Calculated properties

According to SevenNet-l3i5 (machine-learned potential), Ni4AuCuSn2 (space group No. 38) (uniaxial strain ∥ [100]: +0.5%) has a volume of 14 A^3/atom.
According to Buckingham (force field), titanium dioxide(B) (space group No. 12) (uniaxial strain ∥ [010]: -2%) has a volume of 12 A^3/atom. In the lab, unstrained TiO2 (P42/mnm) shows a volume of 10.41 Å³/atom (diffraction).
According to MACE-MPA-0 (machine-learned potential), GaAl2B3P6 (space group No. 156) has a volume of 16 A^3/atom.
At the WC level, zinc-blende Si0.5Ge0.5 (space group No. 216) (biaxial ε∥ = -0.8%, (110) plane) shows a volume of 21 A^3/atom.